Computed values

## LuHBr2 (P63/mmc)
BEEF-vdW results
volume: 23 Å³ per atom

## Mo3Al5 (Cmmm)
GAM results
elastic Debye temperature: 516.0 K

## InY₂La (P4/mmm)
r²SCAN results
resistivity times mean free path, ρλ (in the basal plane): 14.24 10⁻¹⁶ Ω m²
resistivity times mean free path, ρλ (along c): 19.12 10⁻¹⁶ Ω m²

## ZnTa2O6 (P42/mnm)
r²SCAN results
formation energy: -2.8 eV per atom

## Zn₄HgMg₃S₈ (P3m1)
r²SCAN results
density: 3.821 g/cm³
mean distance to the nearest neighbour: 2.375 Å
lattice constant a: 3.925 Å
lattice constant c: 25.78 Å
mean distance from the S site to its 4 nearest neighbours: 2.410 Å

## Au₅Cr (P2/m)
r²SCAN results
remark: not the ground state
lowest optical phonon at the zone centre (negative if imaginary): 60.58 cm⁻¹

## Ga₃AgSr₂ (P6̄m2)
GGA-PBEsol results
density of states within about 0.2 eV of the Fermi level: 0.644 states/eV per atom
shear modulus (Hill average): 20.90 GPa
Young's modulus (Hill average): 53.40 GPa
elastic constant C11: 97.72 GPa
elastic constant C12: 33.55 GPa
elastic constant C13: 35.60 GPa

## LaTaO₄ (lanthanum orthotantalate) (I4₁/a), +1.2% isotropic strain within the (001) plane
PET-OMat-S (machine-learned potential) results
lowest optical phonon at the zone centre (negative if imaginary): 72.96 cm⁻¹

## In₂AgPSe₂ (I4̄m2), -1% isotropic strain within the (001) plane
r²SCAN results
computed band gap: 0.4 eV

## BiKSe₂ (R3m)
GGA-PBEsol results
hole mass (harmonic mean over directions): 1.214 m_e
shear modulus (Hill average): 18.74 GPa
Young's modulus (Hill average): 47.67 GPa
elastic constant C11: 61.74 GPa
elastic constant C12: 23.70 GPa

## BiHgLaO (P4/nmm)
GGA-PBEsol results
volume: 23 Å³ per atom

## Co4Si (I4/m)
GGA-PBEsol results
elastic constant C13: 180.7 GPa
elastic constant C33: 325.8 GPa
elastic constant C44: 124.6 GPa
largest spin moment on one atom: 1.087 μB
Poisson's ratio (Hill average): 0.340
longitudinal speed of sound in a polycrystal: 6.342 km/s

## Ca4CdAs (P4/mmm)
GGA-PBEsol results
resistivity at 300 K: 26 μΩ cm

## AlAuF₆ (R3̄)
PBEsol+D3(BJ) results
remark: doubtful: a missing or small moment may come from starting with too little spin, or none
computed band gap: 0.0 eV

## Y₆P₃TeS₂ (C2/m)
r²SCAN results
remark: without LO-TO splitting
highest zone-center phonon frequency: 347 cm⁻¹

## CaO (burnt lime) (P6₃/mmc)
HSE06+BSE results
refractive index at 589 nm with excitons: 1.954
measured: CaO (Fm-3m): refractive index = 1.838 (free lime in clinker)

## GaCuPd₂ (P4/mmm)
HSE results
density of states within about 0.2 eV of the Fermi level: 0.145 states/eV per atom
shear modulus (Hill average): 62.76 GPa
Young's modulus (Hill average): 166.2 GPa
elastic constant C11: 230.7 GPa
elastic constant C12: 110.9 GPa
elastic constant C13: 135.7 GPa

## CdZnPt₈Co₂ (I4/mmm), 5 GPa
MACE-MPA-0 (machine-learned potential) results
lowest optical phonon at the zone centre (negative if imaginary): 58.58 cm⁻¹

## Sn₃STe₂Se₃ (P1)
rVV10 results
volume: 28 Å³ per atom

## In₃Cd₃P₃Se₂S (Cm)
DD-r²SCANH results
computed band gap: 1.7 eV

## Al₃P₂As (I4̄m2), 2 GPa
r²SCAN results
computed band gap: 1.8 eV

## Zn₂ScSi (P4/mmm)
HSE results
remark: doubtful: it includes the strain energy of another functional's geometry
formation energy: -0.4 eV per atom

## Ni₄Nb (I4/m)
r²SCAN results
resistivity times mean free path, ρλ (along c): 12.49 10⁻¹⁶ Ω m²

## SnTlBr₃ (R3̄)
rVV10 results
remark: doubtful
mean electron effective mass: 0.70 electron masses

## Ga₂SrH₂ (P3̄m1)
RPA@r²SCAN results
remark: doubtful: it includes the strain energy of another functional's geometry
formation energy: -0.5 eV per atom

## Cs2AgRhCl6 (P-3m1)
DFT-LDA results
mean electronic relative permittivity: 3.443
long-wavelength refractive index (mean over directions): 1.855

## SnSSe (I212121)
r²SCAN results
computed band gap: 2.0 eV
measured: SnSSe (alloy, P-3m1): band gap = 1.59 eV (nanostructure, diffuse reflectance)

## InHgSe (P6̄m2)
r²SCAN results
remark: without LO-TO splitting
highest zone-center phonon frequency: 213 cm⁻¹

## Ba2ZnAl (P4/mmm)
GGA-PBEsol results
resistivity times mean free path, ρλ (mean over directions): 18.39 10⁻¹⁶ Ω m²
resistivity times mean free path, ρλ (in the basal plane): 20.83 10⁻¹⁶ Ω m²
resistivity times mean free path, ρλ (along c): 14.91 10⁻¹⁶ Ω m²
Poisson's ratio (Hill average): 0.221
longitudinal speed of sound in a polycrystal: 3.228 km/s
transverse speed of sound in a polycrystal: 1.932 km/s

## Hg₄SiGe₃Te₄ (P3m1), -1.5% isotropic strain within the (0001) plane
PET-OMat-S (machine-learned potential) results
lowest optical phonon at the zone centre (negative if imaginary): 32.59 cm⁻¹

## NaTlZnS2 (C2/m)
r²SCAN results
volume: 24 Å³ per atom

## AgNi₃Ru₂ (P4/mmm)
PBEsol+DMFT results
largest lasting moment of a d shell in the paramagnet: 0.229 μB
largest instantaneous moment of a d shell: 1.585 μB
mass enhancement of the quasiparticles: 1.474